Computed values

FeMnPtPd2Ni3 (Pm, #6)
functional: rMS-RPBEl
density of states within about 0.4 eV of the Fermi level: 0.762 states/eV per atom
spin polarisation near the Fermi level: -51.43 %
largest spin moment on one atom: 3.779 μB

SrCaAg2 (Pmma), neutral Ca vacancy, 32-atom cell
functional: r²SCAN+D4+SOC
density of states within about 0.4 eV of the Fermi level: 0.532 states/eV per atom

InGaSb2 (C222), neutral Ga vacancy (site 2 of 2), 36-atom cell
functional: r²SCAN+rVV10
density of states within about 0.4 eV of the Fermi level: 0.393 states/eV per atom

La5Ir2Sn (Fmmm, #69), Bi incorporated on the Sn sublattice, substitution level 1/4
functional: HSE06 hybrid DFT
density of states within about 0.4 eV of the Fermi level: 0.776 states/eV per atom

CoIn8 (P31m), Mg substituting for In (next to 9 In), 1 in 24
functional: DFT (PBEsol)
density of states within about 0.4 eV of the Fermi level: 0.515 states/eV per atom

UCu2Si2 (I4/mmm, #139)
functional: HSE12s
density of states within about 0.4 eV of the Fermi level: 0.308 states/eV per atom
spin polarisation near the Fermi level: 27.44 %
largest spin moment on one atom: 2.059 μB
observed: ordered moment 2 μB (for U, neutron powder diffraction)

Ni2PbPtO6 (R3), neutral Ni vacancy (site 2 of 2), 40-atom cell
functional: DFT (PBEsol)
density of states within about 0.4 eV of the Fermi level: 0.366 states/eV per atom
spin polarisation near the Fermi level: -28.41 %
net spin moment of the cell: 0.595 μB
largest spin moment on one atom: 1.161 μB

InGaGe2Te6 (P312, #149)
functional: DFT-LDA
density of states within about 0.4 eV of the Fermi level: 0.269 states/eV per atom
energy of mixing from InGeTe3 and GaGeTe3 in the P-31m structure: 0.830 meV/atom
shear modulus (Hill average): 15.41 GPa
Young's modulus (Hill average): 39.29 GPa
highest zone-centre vibration of the computed cell: 278.4 cm⁻¹
Poisson's ratio (Hill average): 0.275

Sc4CS3 (I4/mmm), Se substituting for S (site 2 of 2), 1 in 12
functional: r²SCAN+SOC
density of states within about 0.4 eV of the Fermi level: 0.351 states/eV per atom

Sc3TaCo4 (P4/mmm, #123), neutral Ta antisite on the Co site (8-fold site), supercell size: 32 atoms
functional: DFT (PBEsol)
density of states within about 0.4 eV of the Fermi level: 0.844 states/eV per atom
spin polarisation near the Fermi level: 2.25 %
net spin moment of the cell: 6.257 μB
largest spin moment on one atom: 0.819 μB

Mo3Al8 (C2/m, #12), Zn incorporated on the Al sublattice (site 4 of 4), substitution level 1/24
functional: r2SCAN meta-GGA
density of states within about 0.4 eV of the Fermi level: 0.268 states/eV per atom

BaSr2Cu (R3m)
functional: OFR2
density of states within about 0.4 eV of the Fermi level: 1.074 states/eV per atom

Nb2Mo2WAl (Cm, #8)
functional: DFT-LDA
density of states within about 0.4 eV of the Fermi level: 0.839 states/eV per atom

NbW3S5Se3 (P3m1), neutral S vacancy (site 2 of 5), 36-atom cell
functional: rev-vdW-DF2
density of states within about 0.4 eV of the Fermi level: 0.252 states/eV per atom

CaRh3O4 (Pm-3n), neutral Ca-on-Rh antisite, 32-atom cell
functional: TM
density of states within about 0.4 eV of the Fermi level: 0.765 states/eV per atom

TiMnS4 (P2/m, #10), I incorporated on the S sublattice (next to 1 Mn and 2 Ti), substitution level 1/24
functional: r²SCAN+rVV10
density of states within about 0.4 eV of the Fermi level: 0.251 states/eV per atom
spin polarisation near the Fermi level: 51.76 %
net spin moment of the cell: 19 μB
largest spin moment on one atom: 3.306 μB

SnPt3Se8 (P2/m), neutral Se-on-Pt antisite (site 3 of 3), 24-atom cell
functional: rVV10
density of states within about 0.4 eV of the Fermi level: 0.247 states/eV per atom

Y2HfZrN4 (P2/m, #10)
functional: r²SCAN+SOC
density of states within about 0.4 eV of the Fermi level: 0.223 states/eV per atom

WCo2Ni (P4/mmm, #123)
functional: DFT (PBEsol)
remark: doubtful: the average over energy may be far from the value at the Fermi level itself, and can even change the other way
density of states within about 0.4 eV of the Fermi level: 0.832 states/eV per atom

Sc6IrAg5 (C2/m, #12)
functional: HISS
density of states within about 0.4 eV of the Fermi level: 0.509 states/eV per atom

PtPdSi (Pnma), Au substituting for Pd, 1 in 8
functional: SG4
density of states within about 0.4 eV of the Fermi level: 0.172 states/eV per atom

LaZnC (C2/m, #12), Au incorporated on the Zn sublattice, substitution level 1/8
functional: HSE06 hybrid DFT
density of states within about 0.4 eV of the Fermi level: 0.572 states/eV per atom

Hf2Au8Zn (C2/m, #12), neutral Zn self-interstitial, supercell size: 33 atoms
functional: HSE06 hybrid DFT
density of states within about 0.4 eV of the Fermi level: 0.282 states/eV per atom

Mo3Rh5 (Amm2), neutral Rh vacancy (site 1 of 3), 32-atom cell
functional: DFT (PBEsol)
density of states within about 0.4 eV of the Fermi level: 0.826 states/eV per atom

KPrTe4 (P4/nbm, #125)
functional: GAM
density of states within about 0.4 eV of the Fermi level: 1.419 states/eV per atom
largest spin moment on one atom: 2.262 μB

Ti2NbSi6 (C222, #21), Bi incorporated on the Si sublattice (14-fold site), substitution level 1/24
functional: r2SCAN meta-GGA
density of states within about 0.4 eV of the Fermi level: 0.297 states/eV per atom

L12 PtNi3 (Pm-3m), Ir substituting for Ni, 1 in 24
functional: OFR2
density of states within about 0.4 eV of the Fermi level: 1.388 states/eV per atom
spin polarisation near the Fermi level: -50.97 %
net spin moment of the cell: 19.87 μB
largest spin moment on one atom: 0.819 μB

Mg8Au3Bi2 (Cmmm, #65)
functional: DFT (PBEsol)
density of states within about 0.4 eV of the Fermi level: 0.280 states/eV per atom

MgScSe2 (P-3m1, #164), Cl incorporated on the Se sublattice (next to 3 Mg and 3 Sc), substitution level 1/18
functional: HSE06 hybrid DFT
density of states within about 0.4 eV of the Fermi level: 0.306 states/eV per atom

MgLa2CoC (P4/mmm, #123)
functional: HSE06 hybrid DFT
density of states within about 0.4 eV of the Fermi level: 0.515 states/eV per atom

ScZr2InN (P4/mmm, #123)
functional: DFT (PBEsol)
density of states within about 0.4 eV of the Fermi level: 0.642 states/eV per atom

TaPtSi (F-43m, #216)
functional: DFT (PBEsol)
density of states within about 0.4 eV of the Fermi level: 1.014 states/eV per atom